DFT results

Formula, Space group, System, Theory, Result, experiment
Ti-Ag compound TiAg, "P4/mmm, No. 123", -, r2SCAN meta-GGA, volume 16.8 Å^3/atom, volume 17.17 Å³/atom (diffraction)
Zr2NbFe2, Immm, -, DFT (PBEsol), E_f -0.19 eV per atom, -
CF2OS, "P2_1/c, No. 14", "-2.25% biaxial strain in (010), no Poisson relaxation", rVV10, ΔE vs. the undeformed cell 1.501 meV per atom; mean in-plane normal stress in the tension-positive convention -0.768 GPa, -
C4Cl3CoO4Ge, "R3, No. 146", -, r2SCAN+rVV10, volume 18.7 Å^3/atom, -
InGaNSb, "P3m1, No. 156", -, HSE06 hybrid DFT, theoretical electronic band gap 0.00 eV, -
silver titanium fluoride (Ag2TiF6), "P-31m, No. 162", -, PBEsol+U, theoretical minimum vertical band gap 2.513 eV, -
gadolinium manganese silicide (GdMnSi), "P4/nmm, No. 129", +1% isotropic strain within the (100) plane, DFT (PBEsol), lattice parameter c 7.126 Å; ρ_calc 7.341 g/cm³; average distance from each atom to its closest neighbor 2.567 Å; shortest center-to-vertex distance in the Si coordination polyhedron 2.391 Å; distance from Si to its farthest first-shell neighbor 2.403 Å; out-of-plane strain ε⊥ for the (100) orientation -0.945 %, "unstrained GdMnSi (P4/nmm): a = 4.016, c = 7.16 Å (polycrystal, powder X-ray diffraction)"
iron gallium silicide (Fe5Ga2Si), "I4/mmm, No. 139", -1.5% isotropic strain within the (001) plane, PBEsol+DMFT, theoretical electronic band gap 0.00 eV, -
ordered Cd0.125Zn0.875, "Fm-3m, No. 225", -, r2SCAN meta-GGA, average distance from each atom to its closest neighbor 2.794 Å; unit-cell parameter a 7.903 Å; average distance from the Zn site to its 12 nearest neighbors 2.794 Å, -
Ta3WSi2C6, "P3m1, No. 156", -, HSE06 hybrid DFT, theoretical electronic band gap 0.00 eV, -
lead molybdenum fluoride (PbMoF6), "I4/m, No. 87", -, r2SCAN meta-GGA, E_f -2.63 eV per atom, -
CoPtSi4, P4/mmm, -, PET-OMat-S (machine-learned potential), "C44 45.58 GPa; Poisson's ratio (Voigt–Reuss–Hill average) 0.360; polycrystalline longitudinal sound velocity 5.503 km/s; speed of sound (shear waves, polycrystal) 2.577 km/s; Debye temperature ΘD from the average sound velocity 354.9 K", -